DFT (PBE) run on GeSiO₄ [Cmmm], +1.2% uniaxial strain along [100] finished: maximum first-shell bond length around oxygen = 1.962 angstrom, mean transverse strain ε_trans = -0.128 %
DFT (PBEsol) run on Al2GaP3 [Cc], +1.5% biaxial strain in the (001) plane finished: atomic volume = 20.8 A^3/atom
DFT (PBE) run on NiSi₂ [Fm-3m], +3% biaxial strain in the (111) plane finished: atomic volume = 14.0 A^3/atom; vs expt.: unstrained NiSi2 (Fm-3m): volume 13.17 Å³/atom (diffraction)
PW91 run on LaAuAl3 [I4mm], at 1.5 GPa finished: average DOS within approximately ±0.2 eV of the Fermi level = 0.254 states/eV per atom
SCAN run on TaAlN [P4/nmm] finished: calculated E_g = 0.00 eV
LDA (VWN) run on bcc Pt finished: average electron speed at the Fermi level = 6.584 10⁵ m/s
DFT-LDA run on Zr₂GeSiO₈ [I-4], -2% uniaxial strain along [100] finished: cell length c = 10.46 angstrom, volumetric mass density = 5.790 g/cc, mean NN distance = 1.774 angstrom, shortest center-to-vertex distance in the Zr coordination polyhedron = 2.087 angstrom, maximum first-shell bond length around zirconium = 2.300 angstrom, mean transverse strain ε_trans = 0.682 %
DFT (PBE) run on Tm₄Mn₂FeC₆ [C2/m] (remark: 4f levels left out) finished: calculated band gap on the k-point mesh, which may exceed the true gap (0 if below 0.1 eV) = 0.00 eV
DFT (PBEsol) run on η-Cu2In [P63/mmc] (remark: doubtful: it includes the strain energy of another functional's geometry) finished: ΔH_f = 0.09 eV/atom; vs expt.: formation enthalpy -24 kJ/mol (η)
SevenNet-l3i5 (machine-learned potential) run on α-PbO2-type SnO₂ finished: atomic volume = 12.4 A^3/atom; vs expt.: SnO2 (P42/mnm): volume 11.92 Å³/atom (diffraction)
DFT (PBE) run on PtNiSi₄ [R-3m] (remark: doubtful: it includes the strain energy of another functional's geometry) finished: ΔH_f = -0.34 eV/atom
DFT (PBE) run on thortveitite-type Mn₂V₂O₇, +3% biaxial strain in the (100) plane finished: atomic volume = 13.0 A^3/atom; vs expt.: unstrained Mn2V2O7 (C2/m): volume 12.85 Å³/atom (diffraction)